Computed values

Q: What does PBE give for the (010) surface of FeNiB2 (Amm2) (7.3 Å film)?
A: The net magnetic moment is 0.34 μB per atom.

Task: estimate the PBEsol result for a neutral scandium-site vacancy (VSc) in ordered Sc0.5In0.5N (R-3m) (28-atom host supercell).
Answer: mean outward shift of the defect site's first shell of neighbours 0.172 Å and largest shift of a host atom 0.173 Å

Q: What does WC give for a neutral chlorine-site vacancy (VCl) in a sheet of LuInAsCl (36-atom host supercell)?
A: The net spin moment of the cell is 1 μB and the largest spin moment on one atom is 0.230 μB.

Q: What does PBE give for RhRu3 (P-6m2)?
A: The density of states within about 0.4 eV of the Fermi level is 0.902 states/eV per atom.

Q: What does PBE give for neutral oxygen in an interstitial position (O_i) in ordered Co2Si0.75Ge0.25 (Pm) (24-atom host supercell)?
A: The largest shift of a host atom is 0.518 Å.

Q: What does AM05 give for the InAl2N2P (11-20) surface (P3m1) (film 6.9 angstroms in thickness) (remark: doubtful: it includes the strain energy of another functional's geometry)?
A: The surface energy is 0.87 J/m².

Task: estimate the LDA result for a sheet of Sb2Se3 (Pnma) (2 layers).
Answer: hole mass (harmonic mean over directions) 0.685 m_e

Task: estimate the PBEsol result for a neutral tellurium antisite on the phosphorus site (TeP) in a sheet of TiZrPTe2 (35-atom host supercell).
Answer: density of states within about 0.4 eV of the Fermi level 0.393 states/eV per atom

Task: estimate the PBE result for the PdAu (11-20) surface (R-3m) (film 5.6 angstroms in thickness) (remark: doubtful).
Answer: density of states within about 0.2 eV of the Fermi level 0.960 states/eV per atom

Task: estimate the rVV10 result for a sheet of Ge2SSe (P21/m) (2 layers).
Answer: ionization potential 4.91 eV
In the lab, Ge2SSe (alloy, Pnma) shows an ionisation energy of 5.6 eV (XPS).

Task: estimate the PET-OMat-S (machine-learned potential) result for the face-centered cubic Yb (001) surface (film 5.4 angstroms in thickness).
Answer: surface energy 0.83 J/m²

Q: What does SevenNet-l3i5 (machine-learned potential) give for In2ScGaZn2O8 (Pm)?
A: The bulk modulus is 146 GPa.